When hexagonal As1 Sc2 Se1 (P63/mmc, hexagonal) is calculated with DFT-r2SCAN, the formation energy is -1.8 eV atom⁻¹.
When trigonal F6 Hg3 Nb1 (P-31m, trigonal) is calculated with rev-vdW-DF2, the formation energy is -2.2 eV atom⁻¹.
When monoclinic Ca1 N3 W1 (C2/m, monoclinic) is calculated with DFT-r2SCAN, the formation energy is -0.8 eV atom⁻¹.
We ran r2SCAN+rVV10 on orthorhombic F4 Pt1 (Fdd2, orthorhombic) and found that its formation energy is -1.5 eV atom⁻¹. Experiment gives F4 Pt1 (Fdd2) a formation enthalpy of -681.2 kJ/mol (at 298 K, by solution calorimetry).
When cubic Ge1 Os1 Ta1 (F-43m, cubic) is calculated with DFT-r2SCAN, the formation energy is -0.2 eV atom⁻¹.
We ran DFT-PBE on cubic ZrP and found that its formation energy is -1.4 eV atom⁻¹.
We ran DFT-r2SCAN on tetragonal Re1 Ti2 (I4/mmm, tetragonal) and found that its formation energy is -0.3 eV atom⁻¹.
We ran DFT-r2SCAN on hexagonal Cd1 Cs1 F3 (P63/mmc, hexagonal) and found that its formation energy is -2.6 eV atom⁻¹.
We ran DFT-r2SCAN on orthorhombic Ge1 La1 Na1 Se4 (Ama2, orthorhombic) and found that its formation energy is -1.3 eV atom⁻¹.
We ran r2SCAN+U on monoclinic F1 Li2 Mn1 O2 (C2/m, monoclinic) and found that its formation energy is -2.5 eV atom⁻¹.
We ran DFT-r2SCAN on monoclinic Ge1 Li1 (P2/m, monoclinic) and found that its formation energy is -0.3 eV atom⁻¹.
When LuCuTe2 (R3m) is calculated with r2SCAN+rVV10, the formation energy is -1.0 eV atom⁻¹.
We ran r2SCAN+rVV10 on hexagonal Au2 Ca1 (P6/mmm, hexagonal) and found that its formation energy is -0.7 eV atom⁻¹.
When Y2MgTe2Br4 (C2/m) is calculated with DFT-r2SCAN, the formation energy is -1.8 eV atom⁻¹.
We ran r2SCAN+rVV10 on orthorhombic Ca1 Li1 Sb1 (Pnma, orthorhombic) and found that its formation energy is -1.1 eV atom⁻¹.
When monoclinic Cs3 Cu1 S4 Ti1 (P2/c, monoclinic) is calculated with DFT-r2SCAN, the formation energy is -1.4 eV atom⁻¹.
We ran r2SCAN+rVV10 on orthorhombic Cl1 K1 Tl1 (Cmcm, orthorhombic) and found that its formation energy is -1.4 eV atom⁻¹.
We ran DFT-PBEsol on Cr2B (Fddd) and found that its formation energy is -0.4 eV atom⁻¹.
We ran r2SCAN+rVV10 on CsAsO2 (P21) and found that its formation energy is -1.7 eV atom⁻¹.
When monoclinic Na1 Tl3 (P2/m, monoclinic) is calculated with DFT-r2SCAN, the formation energy is -0.1 eV atom⁻¹.
We ran DFT-r2SCAN on cubic Ge1 Ra2 (Fm-3m, cubic) and found that its formation energy is -0.5 eV atom⁻¹.
When cubic B1 Li2 Pt3 (P4332, cubic) is calculated with DFT-r2SCAN, the formation energy is -0.6 eV atom⁻¹.
We ran DFT-r2SCAN on trigonal C1 Na1 S2 Zr2 (P-3m1, trigonal) and found that its formation energy is -1.5 eV atom⁻¹.
When tetragonal Li19 Nb3 Rh2 Te5 (P4mm, tetragonal) is calculated with DFT-r2SCAN, the formation energy is -0.7 eV atom⁻¹.
When Ni4Be2H (P4/mmm) is calculated with DFT-PBEsol, the formation energy is -0.3 eV atom⁻¹.
We ran r2SCAN+D4 on rhombohedral Cl6 Li1 Nb1 (R-3, rhombohedral) and found that its formation energy is -1.7 eV atom⁻¹.
We ran r2SCAN+rVV10 on orthorhombic Ge1 H2 (Cmcm, orthorhombic) and found that its formation energy is 0.1 eV atom⁻¹.
When rhombohedral Co1 La1 O3 (R-3c, rhombohedral) is calculated with DFT-r2SCAN, the formation energy is -2.5 eV atom⁻¹. When it is measured, the formation enthalpy is -1232 kJ/mol (powder, 298.15 K, acid solution calorimetry).
We ran DFT-r2SCAN on tetragonal B2 Co2 N1 Y1 (I4/mmm, tetragonal) and found that its formation energy is -0.8 eV atom⁻¹.
We ran optB86b-vdW on InC2N3 (Pm) and found that its formation energy is 0.3 eV atom⁻¹.
When monoclinic Bi1 C2 O3 (C2/m, monoclinic) is calculated with r2SCAN+rVV10, the formation energy is -0.9 eV atom⁻¹.
When tetragonal In2 Pb1 Te4 (I-4, tetragonal) is calculated with DFT-r2SCAN, the formation energy is -0.4 eV atom⁻¹.